1. tetragonal Sr2MnMoO6 [I4/m]: HSE06 (remark: doubtful) maximum local spin moment 2.675 μB; vs measured: Sr2MnMoO6 (P21/c): ordered moment 4.17 μB (for Mn, 1.8 K, neutron powder diffraction)
2. rhombohedral Ge7Si2C [R3m]: WC DOS within ~0.2 eV of EF 0.076 states/eV per atom
3. trigonal SnGeTe3 [P-31m], (0001)-plane biaxial strain: -2%: HSE06 computed bandgap energy 0.00 eV
4. Zr3AlO [Cmcm], +1% biaxial strain in the (001) plane: HSE06 DOS within ~0.2 eV of EF 0.412 states/eV per atom, total energy per atom referenced to zero strain 2.722 meV per atom, mean in-plane stress (negative in compression) 2.537 GPa
5. hexagonal MgTa2B6 [P6/mmm]: PET-OMat-S (machine-learned potential) elastic stiffness constant C44 206.8 GPa, isotropic Poisson ratio (VRH) 0.179, polycrystalline P-wave velocity 7.524 km s⁻¹, transverse elastic wave velocity in the polycrystal 4.705 km s⁻¹, θD from elastic constants 736.8 K
6. monoclinic U2CoS5 [C2/c]: HSE06 maximum local spin moment 1.897 μB
7. Pb2GeO4 [I4/mmm], at 16 GPa: HSE06 electron effective mass m* 0.26 m_e
8. rhombohedral BaSrRhGe [R3m], (0001)-plane biaxial strain: -2%: PET-OMat-S (machine-learned potential) mean atomic volume 34.7 Å³/atom